{"compound": "monoclinic Au7Pd3", "space_group": "C2/m, No. 12", "system": "Au_Pd^{×} (next to 10 Au and 2 Pd), 30 atoms per supercell", "method": "DFT-HSE06", "N(E) within ~0.4 eV of EF [states/eV per atom]": 0.256}
{"compound": "orthorhombic UB2C", "method": "rVV10", "N(E) within ~0.4 eV of EF [states/eV per atom]": 1.004}
{"compound": "monoclinic LiAs (100)", "space_group": "P21/c, No. 14", "system": "10.2 Å thin film", "method": "WC", "VBM depth below vacuum [eV]": 3.67}
{"compound": "fluorite-type NpH2", "method": "DFT-r2SCAN", "remark": "not the ground state", "net magnetic moment μ [μ_B/atom]": 1.25}
{"compound": "tetragonal AlCdZnAgS4", "space_group": "I-4, No. 82", "method": "DFT-HSE06", "calculated VBM–CBM gap [eV]": 2.74}
{"compound": "open-framework Si (Si24)", "experiment": "band gap = 1.29 eV (powder, optical absorption edge)", "method": "BEEF-vdW", "calculated widest band gap in the vicinity of the Fermi level [eV]": 0.661, "calculated energy gap between occupied and unoccupied states [eV]": 0.661}
{"compound": "orthorhombic AlGa4In2Sb7", "space_group": "Imm2, No. 44", "system": "Sn_Sb (next to 1 Ga and 3 In), substituted fraction x = 1/14", "method": "DFT-PBEsol", "remark": "doubtful: it includes the strain energy of another functional's geometry", "energy of substitution [eV]": 0.55}
{"compound": "hexagonal GaPdMg", "space_group": "P-6m2, No. 187", "system": "Mg_Ga^{×}, 36 atoms per supercell", "method": "DFT-HSE06", "N(E) within ~0.4 eV of EF [states/eV per atom]": 0.260}